Pd5Cu4 (I4/mmm) by PET-MAD-S 1.6 (machine-learned potential) (remark: without LO-TO splitting) -> top optical phonon 217 cm⁻¹
Cr3Mo5 (Cmmm) by PBEsol -> lattice constant a 6.058 Å, lattice constant b 8.569 Å, lattice constant c 4.271 Å, density 9.524 g/cm³, mean distance to the nearest neighbour 2.601 Å
AlN (P63/mmc) by r²SCAN+rVV10 -> volume 15.3 Å³ per atom [experiment: AlN (P63mc): volume 10.43 Å³/atom (diffraction)]
PtTaS4 (P2/m), pressurized to 1 GPa by HSE06+D3(BJ) -> computed band gap 0.00 eV